We ran DFT (PBE) on orthorhombic NiPdGe2 in Pmn2_1, No. 31 (remark: doubtful: it includes the strain energy of another functional's geometry) and found that its enthalpy of formation is -0.3 eV atom⁻¹.
We ran r2SCAN meta-GGA on geikielite (TiMgO3) in R-3, No. 148 and found that its atomic volume is 10 A^3/atom. Measurements on it find a volume of 10.25 Å³/atom (diffraction).
When the (10-10) surface of 4H-SiC in P63mc (10.7 Å film, hydrogen-capped) is calculated with DFT (PBE), the electron affinity χ is 2.4 eV.
When a zirconium-on-titanium substitution in O3-TiNaO2 (sublattice concentration 1/7) is calculated with LAK, the mean density of states in a window of roughly ±0.4 eV centred on EF is 0.173 states/eV per atom.
When a freestanding sheet of rhombohedral BiSbTe3 in R3m, No. 160 (2L) is calculated with r²SCAN+rVV10 (remark: doubtful), the E_vac − E_VBM is 5.0 eV.
When a (100)-oriented surface of monoclinic Cu2NbTi in P2/m, No. 10 (9.6 Å thick) is calculated with DFT-LDA (remark: doubtful: it includes the strain energy of another functional's geometry), the E_surf is 2.5 J/m2.
We ran PBE+D3(BJ) on trigonal Ga2In2SSe3 in P3m1, No. 156 and found that its a-axis lattice constant is 3.851 Å and its length of lattice vector c is 16.26 Å.
We ran DFT (PBE) on β′-AgMg and found that its mean density of states in a window of roughly ±0.2 eV centred on EF is 0.276 states/eV per atom and its average electron speed at the Fermi level is 12.90 10⁵ m/s.
We ran r2SCAN meta-GGA on Sn substituting for Al (4-fold site) in sillimanite (Al2SiO5) in Pnma (1 in 8) and found that its total spin magnetic moment of the cell is 1 μ_B and its highest spin moment of any atom is 0.366 μ_B.
We ran DFT (PBE) on a (001)-oriented surface of orthorhombic CuSrO2 (8.0 Å thick) and found that its electron affinity χ is 3.3 eV.
When the (010) surface of Sc2InN3 in Immm (4.6 Å film) is calculated with r2SCAN meta-GGA, the electron affinity χ is 2.3 eV.
We ran DFT (PBEsol) on a neutral germanium antisite on the silicon site (next to 2 C) in orthorhombic Si4C3Ge in Amm2, No. 38 (32-atom simulation cell) and found that its mean density of states in a window of roughly ±0.4 eV centred on EF is 0.105 states/eV per atom.
When a (010)-oriented surface of orthorhombic GaIn2AsSb2 in Imm2, No. 44 (13.5 Å thick) is calculated with r2SCAN meta-GGA (remark: doubtful: it includes the strain energy of another functional's geometry), the E_surf is 0.5 J/m2.
When a cadmium-on-palladium substitution (14-fold site) in tetragonal Pd2WTiSi4 in P4/mmm, No. 123 (sublattice concentration 1/8) is calculated with PET-OMAD-S (machine-learned potential), the substitutional energy is 2.0 eV.
When a (110)-oriented surface of orthorhombic Hg2K in Imma, No. 74 (10.8 Å thick) is calculated with DFT-LDA (remark: doubtful: it includes the strain energy of another functional's geometry), the E_surf is 0.4 J/m2.
When InGa5As6 in Pmm2 is calculated with HSE06@PBE, the calculated largest gap near EF is 0.904 eV and the calculated gap between the highest occupied and lowest unoccupied levels is 0.904 eV.
When the (110) surface of zinc-blende InP in F-43m (8.4 Å film) is calculated with HSEsol, the calculated band gap is 1.9 eV. Measurements on bulk InP (F-43m) find a band gap of 1.34 eV (298 K).
We ran DFT (PBE) on a neutral N interstitial in B2 AuMg in Pm-3m (32-atom cell) and found that its mean density of states in a window of roughly ±0.4 eV centred on EF is 0.293 states/eV per atom.
We ran HSE06@PBE on a (10-11)-oriented surface of trigonal SnLi2N2 in P-3m1, No. 164 (7.5 Å thick) and found that its calculated direct band gap is 1.965 eV.
We ran r2SCAN meta-GGA on monoclinic W3Ge2Si4 in C2/m, No. 12 (remark: doubtful) and found that its mean density of states in a window of roughly ±0.2 eV centred on EF is 0.092 states/eV per atom.
When a freestanding sheet of monoclinic MoTe2 in P2_1/m, No. 11 (2L) is calculated with DFT-LDA, the work function φ is 4.7 eV. Experimentally, MoTe2 (1T' (monoclinic), P21/m) has a work function of 4.5 eV (film, UPS).
When a (10-10)-oriented surface of rhombohedral PtRh in R-3m, No. 166 (4.7 Å thick) is calculated with DFT (PBE), the E_surf is 2.1 J/m2.
We ran PBE+D3(BJ) on the (010) surface of InGaAlP3 in Imm2 (9.9 Å film) and found that its electron affinity χ is 4.4 eV.
When a (110)-oriented surface of alpha-InCuSe2 (8.3 Å thick) is calculated with DFT (PBEsol) (remark: doubtful: it includes the strain energy of another functional's geometry), the E_surf is 0.4 J/m2.